DFT results

We ran MACE-MPA-0 (machine-learned potential) on CsAlSe₂ (space group #227) and found that its volume per atom is 39.8 Å³ per atom.
When a free-standing 2D crystal of SnGa₂Te₄ is calculated with DFT (PBEsol), the electron work function is 4.89 eV.
When a free-standing 2D crystal of In₅GaTe₂Se₄ (in-plane strain: -1.5%, biaxial) is calculated with DFT (PBEsol) (remark: doubtful), the electron affinity χ is 4.25 eV.
We ran PET-OMat-S (machine-learned potential) on rubidium bichromate (Rb₂Cr₂O₇) (space group #15) (-3% uniaxial deformation along [010]) and found that its volume per atom is 19.0 Å³ per atom. In the lab, unstrained Rb2Cr2O7 (C2/c) shows a volume of 17.69 Å³/atom (diffraction).